Calculated properties

formula, symmetry, case, method, remark, result, expt.
Mg₂SnSiP₄, I4̄, "Pb at the Sn position, sublattice concentration 1/8", evGW0@PBEsol, -, calculated maximum gap around the Fermi energy 2.006 eV; calculated occupied-unoccupied gap 2.006 eV, -
Ca3Mn6S2I16, P1, far pair, r2SCAN+rVV10, -, calculated maximum gap around the Fermi energy 1.331 eV; calculated occupied-unoccupied gap 0.000 eV, -
β-FeSO₄, -, "Li at the Fe position, sublattice concentration 1/8", r2SCAN+rVV10, -, calculated maximum gap around the Fermi energy 0.961 eV; calculated occupied-unoccupied gap 0.000 eV, -
perovskite LaScO₃, -, "Se at the O position (4-fold site), sublattice concentration 1/24", HSE, -, calculated maximum gap around the Fermi energy 5.148 eV; calculated occupied-unoccupied gap 5.148 eV, undoped LaScO3 (Pnma): band gap 6.0 eV (onset of optical conductivity)
Sb₂STe₂, Cm, "neutral Sb vacancy defect (site 4 of 4), supercell size: 30 atoms", mBEEF, -, calculated maximum gap around the Fermi energy 0.363 eV; calculated occupied-unoccupied gap 0.000 eV, -
SrCu₂O₂, I4₁/amd, "Sc at the Cu position, sublattice concentration 1/12", r²SCAN, -, calculated maximum gap around the Fermi energy 1.173 eV; calculated occupied-unoccupied gap 0.256 eV, SrCu2O2 (I41/amd): band gap 3.2 eV (p-type)
In7Te10, R32, "Ni substituting for Te (site 5 of 5), 1 in 20", r²SCAN, -, calculated maximum gap around the Fermi energy 0.742 eV; calculated occupied-unoccupied gap 0.742 eV, -
InRhF₆, R3̄, "Ir at the Rh position, sublattice concentration 1/4", LDA+U, -, calculated maximum gap around the Fermi energy 0.872 eV; calculated occupied-unoccupied gap 0.872 eV, -
ilmenite-type MgSiO₃, -, "Y at the Mg position, sublattice concentration 1/8", HSE, -, calculated maximum gap around the Fermi energy 7.389 eV; calculated occupied-unoccupied gap 0.064 eV; net spin magnetic moment per cell 1 μ_B; largest local magnetic moment (spin contribution) 0.690 μ_B, "undoped MgSiO3 (enstatite, Pbca): band gap 8.8 eV (300 K, normal-incidence specular reflectance)"
YRhH₆, R3̄m, -, HSE, -, calculated maximum gap around the Fermi energy 1.828 eV; calculated occupied-unoccupied gap 1.828 eV, -
KLaO₂, P6₃/mmc, -, HSE, -, calculated maximum gap around the Fermi energy 5.272 eV; calculated occupied-unoccupied gap 5.272 eV, -
InAl₃PAs₃, P3m1, "Se at the P position (next to 3 Al and 1 In), sublattice concentration 1/6", LDA, -, calculated maximum gap around the Fermi energy 0.498 eV; calculated occupied-unoccupied gap 0.000 eV, -
CrMoF6, R-3, "neutral Mo vacancy, 32-atom cell", r2SCANh, -, calculated maximum gap around the Fermi energy 1.147 eV; calculated occupied-unoccupied gap 0.657 eV; net spin magnetic moment per cell 18 μ_B; largest local magnetic moment (spin contribution) 2.915 μ_B, -
ZnSiO₃ ilmenite, -, "Sb at the Si position, sublattice concentration 1/8", r²SCAN, -, calculated maximum gap around the Fermi energy 2.659 eV; calculated occupied-unoccupied gap 0.241 eV, -
two-layer pseudowollastonite (CaSiO₃), -, "Zr at the Ca position (site 2 of 2), sublattice concentration 1/6", r2SCANh, -, calculated maximum gap around the Fermi energy 5.117 eV; calculated occupied-unoccupied gap 0.876 eV; net spin magnetic moment per cell 2 μ_B; largest local magnetic moment (spin contribution) 1.355 μ_B, -
chalcopyrite-type CuPN₂, -, "W at the Cu position, sublattice concentration 1/8", HSE, doubtful, calculated maximum gap around the Fermi energy 0.859 eV; net spin magnetic moment per cell 1 μ_B; largest local magnetic moment (spin contribution) 0.751 μ_B, -
Cu₂CdSiSe₄, Pmn2₁, "Zn at the Si position, sublattice concentration 1/4", r2SCAN+D3(BJ)-ATM, -, calculated maximum gap around the Fermi energy 0.923 eV; calculated occupied-unoccupied gap 0.000 eV, -
Al2O3, P63/mmc, "neutral Al vacancy (6-fold site), 40-atom cell", DD-PBE0, -, calculated maximum gap around the Fermi energy 4.291 eV; calculated occupied-unoccupied gap 0.000 eV; net spin magnetic moment per cell 3 μ_B; largest local magnetic moment (spin contribution) 0.449 μ_B, "undoped Al2O3 (α, R-3c): band gap 8.8 eV (direct)"
SrBiO2Br, P21/m, -, vdW-DF3-opt1, -, calculated maximum gap around the Fermi energy 3.467 eV; calculated occupied-unoccupied gap 3.467 eV, -
K₂CaCdSb₂, P4̄m2, "In at the Cd position, sublattice concentration 1/4", HSE, -, calculated maximum gap around the Fermi energy 0.860 eV; calculated occupied-unoccupied gap 0.000 eV, -
Li2TaNbO6, R3, "Zr substituting for Ta, 1 in 4", N12-SX, -, calculated maximum gap around the Fermi energy 4.883 eV; calculated occupied-unoccupied gap 0.000 eV; net spin magnetic moment per cell 1 μ_B; largest local magnetic moment (spin contribution) 0.128 μ_B, -
KTlCl₂, P4/mmm, "Sr at the K position, sublattice concentration 1/8", mBJ, -, calculated maximum gap around the Fermi energy 3.055 eV; calculated occupied-unoccupied gap 0.000 eV, -
SnBi₄S₇, P3̄m1, -, r²SCAN, -, calculated maximum gap around the Fermi energy 0.814 eV; calculated occupied-unoccupied gap 0.814 eV, -
CsRbTe, P4/nmm, -, LDA, -, calculated maximum gap around the Fermi energy 1.611 eV; calculated occupied-unoccupied gap 1.611 eV, -